Computed values

| compound | symmetry | case | method | remark | result | lab value |
|---|---|---|---|---|---|---|
| sphalerite (ZnS) | - | +3% isotropic strain within the (001) plane | r²SCAN+D3(BJ) | - | E_strained − E_unstrained 9.490 meV per atom; direction-averaged in-plane stress σ_ip (positive for tension) 2.647 GPa | - |
| Sn4C3Ge | P63mc, #186 | - | rev-vdW-DF2 | - | theoretical electronic band gap 0.00 eV | - |
| Sr2RuSnO6 | I4/m, #87 | - | BLYP | not the ground state | net spin moment 0.20 μB/atom | - |
| PtNiV2O6 | Pbam, #55 | - | PBE+U | - | E_f -1.84 eV atom⁻¹ | - |
| Mn2FeGe | Ama2, #40 | -3% strain applied along the [001] axis | PBE | - | volume 11.8 Å³ per atom | - |
| TaSnSe4 | P-3m1 | - | PBE | doubtful: it includes the strain energy of another functional's geometry | E_f -0.50 eV atom⁻¹ | - |
| rock-salt TiN | Fm-3m, #225 | - | PBEsol | doubtful | average band velocity magnitude at E_F 7.327 10⁵ m/s | - |
| W2Mo2Ru3Rh | Pm, #6 | under uniaxial strain of -3.6% in the [100] direction, other dimensions fixed | r²SCAN | - | average DOS within approximately ±0.2 eV of the Fermi level 0.747 states/eV per atom; E_strained − E_unstrained 30.96 meV per atom; tension-positive uniaxial stress -18.91 GPa | - |
| Ta4CN | P31m | -1% biaxial strain in the (0001) plane | PBEsol | - | volume 13.1 Å³ per atom | - |
| Ga5AlN3Sb3 | Pm, #6 | -1% isotropic strain within the (010) plane | MACE-MPA-0 (machine-learned potential) | - | E_strained − E_unstrained 0.609 meV per atom; direction-averaged in-plane stress σ_ip (positive for tension) -0.423 GPa | - |
| Au5HCl4 | I4/mmm | at 1.5 GPa | r²SCAN+D3(BJ) | - | volume strain ε_V -6.547 % | - |
| rutile TiO2 | P42/mnm, #136 | -1.5% strain applied along the [001] axis | WC | - | volume 10.3 Å³ per atom | unstrained TiO2 (P42/mnm): volume = 10.39 Å³/atom (diffraction) |
| ordered Sn0.4Ge0.6S | C2/m, #12 | - | PBEsol | - | E_f -0.33 eV atom⁻¹ | - |
| Ba2SnTiO6 | Fm-3m, #225 | -1% isotropic strain within the (001) plane | PBE0 | - | theoretical electronic band gap 5.08 eV | - |
| ordered NaTa0.5Nb0.5O3 | R3, #146 | - | SevenNet-0 (machine-learned potential) | - | elastic tensor component C44 40.49 GPa; Poisson's ratio (Hill) 0.299; longitudinal sound speed in the polycrystalline material 5.679 km/s; transverse wave speed c_T in a polycrystalline solid 3.038 km/s; Θ_D (elastic) 436.6 K | - |
| Ga4AlP5 | Imm2 | - | HSE06@PBE | - | theoretical smallest direct gap 2.426 eV | - |